First-principles data

crystal & space group & case & expt. & functional & remark & result \\
\hline
boron nitride (BN) & Fmm2 & +3.6% shear deformation between [001] and [010] & unstrained BN (hexagonal layered (h-BN), P63/mmc): highest zone-centre phonon = 1365 cm⁻¹ (powder, Raman spectroscopy) & rVV10 & without LO-TO splitting & highest zone-center phonon frequency 1323 cm-1 \\
Pb3O4 & P21/c & - & Pb3O4 (Pbam): volume = 18.12 Å³/atom (5 K, diffraction) & r²SCAN+rVV10 & - & volume 18.3 Å³/atom \\